monoclinic Fe₅Ni(010) [C2/m], slab thickness = 3.6 Å / HSE06 (remark: not the ground state) / calculated band gap 0.00 eV
tetragonal MnPdGa₂(110) [P4/mmm], slab thickness = 7.9 Å / HSE06 / calculated band gap 0.00 eV
monoclinic SrHOBr [C2/m] / HISS / calculated band gap 6.31 eV
rhombohedral CaLa₂P(112̄0) [R3̄m], slab thickness = 6.0 Å / vdW-DF-C09 / calculated band gap 0.00 eV
pyrite-type ZnO₂(001), slab thickness = 7.3 Å / HSE12 / calculated band gap 4.37 eV [expt.: ZnO2 (Pa-3): band gap = 4.5 eV (nanostructure, optical measurement)]
RbCl2 [I4/mmm] / HISS / calculated band gap 4.89 eV
Ca2RuCuZn6 [C2/m] / PBEsol+DMFT / calculated band gap 0.00 eV
CsH [P63/mmc], (10-10) surface, 14.9 Å film / HSE06 / calculated band gap 2.32 eV [expt.: CsH (Fm-3m): band gap = 4.4 eV (at zero pressure)]
hexagonal La₂PdAgGe₂(112̄0) [P6̄m2], slab thickness = 6.6 Å / HSE06 / calculated band gap 0.00 eV
monoclinic CoRu₈ [C2/m] / r²SCAN / calculated band gap 0.00 eV
orthorhombic ScPtAl(001) [Pnma], slab thickness = 11.3 Å / HSE06 / calculated band gap 0.00 eV
monoclinic CaIrO₄(010) [P2₁/c], slab thickness = 5.1 Å / HSE06 / calculated band gap 1.46 eV
orthorhombic Sc₃As₂ [Pnma] / HISS / calculated band gap 0.00 eV
monoclinic RbKSe₅ [Cm] / HISS / calculated band gap 1.97 eV
MnCo₂Al, (110) surface slab, film thickness ~10 Å / r²SCAN / calculated band gap 0.00 eV
tetragonal BaCoNiP₂(100) [I4̄m2], slab thickness = 7.6 Å / rMS-RPBEl / calculated band gap 0.00 eV
monoclinic PdAgF₄(100) [C2/m], slab thickness = 10.7 Å / r²SCAN / calculated band gap 0.00 eV
cubic LaRhSi(001) [P2₁3], slab thickness = 12.7 Å / HSE12s+SOC / calculated band gap 0.00 eV [expt.: bulk LaRhSi (cubic, P213): band gap = 0 eV (a metal, no gap)]
rhombohedral ordered Ga₀.₇₅Al₀.₂₅As₀.₇₅Sb₀.₂₅(112̄0) [R3m], slab thickness = 6.1 Å / HSE06 / calculated band gap 0.74 eV
triclinic Mg₂Zn₄S₅Se [P1] / GGA-PBEsol / calculated band gap 2.35 eV
orthorhombic Tl₃ClBr₂(010) [Immm], slab thickness = 13.0 Å / HSE06 / calculated band gap 3.59 eV
monoclinic ordered BaCu₂Te₀.₂₅Se₁.₇₅ [Pm] / r²SCAN / calculated band gap 1.00 eV
hexagonal ScZrSnC [P6₃mc] / GGA-PBEsol / calculated band gap 0.00 eV
tetragonal Zr₂Zn₃ [P4/mbm] / HSE06 / calculated band gap 0.00 eV